[optB88-vdW] Li4SiCS6 [C2]: calculated band gap = 1.13 eV
[PET-OMAD-S (machine-learned potential)] ordered Ta0.5Nb0.5N [P3m1] (remark: without LO-TO splitting): highest zone-center phonon frequency = 625 cm-1
[PBE] wurtzite AlSb [P63mc], +2% biaxial strain in the (10-10) plane: lattice constant c = 7.378 Å, density = 3.972 g/cm³, mean distance to the nearest neighbour = 2.703 Å, shortest distance from Al to its first shell of neighbours = 2.703 Å, longest distance from Al to its first shell of neighbours = 2.747 Å, strain normal to the (10-10) plane = -1.164 %; vs experiment: unstrained AlSb (F-43m): density = 4218 kg/m³ (298 K)
[PBE+D3(BJ)] CdNTe3 [C2/m]: density = 6.907 g/cm³, mean distance to the nearest neighbour = 2.287 Å, lattice constant a = 6.405 Å, lattice constant b = 11.75 Å, lattice constant c = 6.625 Å, β of the conventional cell = 100.7 °
[PBEsol] ordered Mg0.5Zn0.5O [Cm] (remark: doubtful): hole mass (harmonic mean over directions) = 0.908 m_e
[r²SCAN] W2MoGeSi5 [Cm]: shortest distance from W to its first shell of neighbours = 2.576 Å, longest distance from W to its first shell of neighbours = 2.662 Å
[PET-OMat-S+D3(BJ) (machine-learned potential)] Zn2SSe [P-4m2], +1.6% biaxial strain in the (110) plane: volume = 21.3 Å³/atom
[PBEsol] tetragonal SrTiO3 [I4/mcm]: volume = 11.8 Å³/atom; vs experiment: volume = 11.84 Å³/atom (diffraction)
[PBEsol] B2 MgAg (remark: without LO-TO splitting): highest zone-center phonon frequency = 210 cm-1
[HSE06@PBE] HgCd2S3 [P6_3mc], on the lattice of HgMg2S3: calculated band gap = 1.42 eV
[r²SCAN+rVV10] spinel Cr3O4 [Fd-3m], at 8 GPa: net magnetic moment = 0.29 μB/atom
[PBE+D3(BJ)] NaZn2Ge2 [I4/mmm], -2% uniaxial strain along [001]: volume = 18.8 Å³/atom
[PBE] HfSnPt2S8 [C2/m]: mean electron effective mass = 0.39 m_e
[PBEsol] VMoAs2 [P-6m2] (remark: doubtful: it includes the strain energy of another functional's geometry): formation energy = -0.11 eV/atom
[PBE] HfRhGe [P-62m], +3% biaxial strain in the (10-10) plane: density of states within about 0.2 eV of the Fermi level = 0.585 states/eV per atom
[PET-OMat-S+D3(BJ) (machine-learned potential)] In2GaAl3P2N4 [P1], +2.4% biaxial strain in the (001) plane: energy relative to the unstrained cell = 12.05 meV/atom, mean in-plane stress, positive in tension = 5.441 GPa
[HSE06] InScN2 [P3m1], on the lattice of InGaN2: calculated smallest direct gap = 2.778 eV
[MACE-MPA-0 (machine-learned potential)] Sn3CO8 [C2] (remark: without LO-TO splitting): highest zone-center phonon frequency = 1123 cm-1
[PBE] A15 Nb3Al [Pm-3n] (remark: doubtful: the average over energy may be far from the value at the Fermi level itself, and can even change the other way): density of states within about 0.2 eV of the Fermi level = 1.573 states/eV per atom
[PBEsol] ZrVN2 [P4/mmm], +2.25% uniaxial strain along [110]: mean transverse strain = -0.347 %
[PBEsol] Li4Fe4As3Bi [P4mm], -1.6% uniaxial strain along [001]: density of states within about 0.4 eV of the Fermi level = 0.665 states/eV per atom
[PBE] CsLiCrO4 [F-43m], +3% biaxial strain in the (111) plane, other dimensions held (remark: doubtful): hole mass (harmonic mean over directions) = 2.962 m_e
[PBEsol] Sr3TiMoO7 [I4mm]: lattice constant a = 3.896 Å, lattice constant c = 20.53 Å, density = 5.527 g/cm³, mean distance to the nearest neighbour = 2.106 Å, shortest distance from Mo to its first shell of neighbours = 1.948 Å, longest distance from Mo to its first shell of neighbours = 2.064 Å
[PBE] GeSe, sheet, -3% biaxial strain in its plane: electron affinity = 3.57 eV
[revPBE] AlInB2Sb4 [P-4m2], -2% biaxial strain in the (110) plane: calculated band gap = 0.00 eV
[r²SCAN] ordered Cd0.5Zn0.5Se [P3m1] (remark: doubtful: it includes the strain energy of another functional's geometry): formation energy = -0.77 eV/atom
[PBE] Cd3B2Ge3C2 [P-6m2]: volume = 15.9 Å³/atom
[PBE0@PBE] CsKMgTe2 [P-4m2]: calculated band gap = 2.80 eV
[SevenNet-0 (machine-learned potential)] NaPt3Al [P6/mmm]: elastic constant C11 = 219.5 GPa, elastic constant C12 = 104.1 GPa, elastic constant C13 = 82.49 GPa, elastic constant C33 = 235.3 GPa, elastic constant C44 = -1.59 GPa
[rev-vdW-DF2] WMo3S4Te4 [Pm], +3% biaxial strain in the (001) plane: longest distance from Mo to its first shell of neighbours = 2.751 Å, strain normal to the (001) plane = -1.412 %
[PET-OMAD-S (machine-learned potential)] Rb2MgZnF6 [P4/mmm], +0.75% biaxial strain in the (001) plane: volume = 13.8 Å³/atom
[PBEsol] ZrSSe, sheet: calculated smallest direct gap = 1.185 eV